Simulation summary

GGA-PBE gives the (010) surface of CoPtNi in Imm2 (5.4 Å film) a max. atomic spin moment m_s of 2.037 μ_B.
GGA-PBE predicts that CeAsS in P4/nmm has a max. atomic spin moment m_s of 0.587 μ_B.
GGA-PBE predicts that the (001) surface of NaGdO2 in I41/amd (8.0 Å film) has a max. atomic spin moment m_s of 6.768 μ_B.
GGA-PBEsol predicts that N substituting for O (3-fold site) in SnSiO4 in Cmmm (1 in 16) (remark: doubtful) has a max. atomic spin moment m_s of 0.267 μ_B.
GGA-PBE predicts that Mn2HgS3 in Imm2 has a max. atomic spin moment m_s of 4.222 μ_B.
GGA-PBEsol predicts that a v_O (q = 0) center (site 3 of 3) in copper metavanadate in P-1 (36 atoms per supercell) has a max. atomic spin moment m_s of 0.369 μ_B.
GGA-PBEsol gives KMnBi in P4/nmm a max. atomic spin moment m_s of 3.855 μ_B. As measured, KMnBi (P4/nmm) has an ordered moment of 4.5 μB (for Mn, give or take 0.1, at 8.5 K, by neutron diffraction, on a powder).
GGA-PBE gives a V_Br (q = 0) center in Na4Cl3Br in Immm (biaxially strained by -0.75% in the (100) plane, cell of 32 atoms) a max. atomic spin moment m_s of 0.014 μ_B.
GGA-PBEsol gives Ga substituting for Ge (site 2 of 2) in a sheet of GeAsSe (1 in 8) a max. atomic spin moment m_s of 0.056 μ_B.
HSE predicts that a Bi_Te center in HgZnTe2 in P-4m2 (with 5% bismuth) has a max. atomic spin moment m_s of 0.221 μ_B.
r²SCAN predicts that K2NiO2 in I4/mmm (at a (001) biaxial strain of -1%) has a max. atomic spin moment m_s of 1.302 μ_B.
GGA-PBE predicts that silver chromium disulfide in R3m has a max. atomic spin moment m_s of 2.712 μ_B. In the lab, it shows an ordered moment of 2.66 μB (for Cr, at 1.5 K, by neutron diffraction, on a powder).
GGA-PBEsol predicts that a V_K (q = 0) center (10-fold site) in K4ZnAs2 in R-3m (28 atoms per supercell) has a max. atomic spin moment m_s of 0.051 μ_B.
HSE gives Sr2ZrRuO6 in I4/m a max. atomic spin moment m_s of 1.510 μ_B.
r²SCAN+rVV10 predicts that poitevinite (H2CuSO5) has a max. atomic spin moment m_s of 0.710 μ_B.
PBE+D3(BJ) predicts that In4Ga19GeAs24 in P3m1 (remark: doubtful) has a max. atomic spin moment m_s of 0.000 μ_B.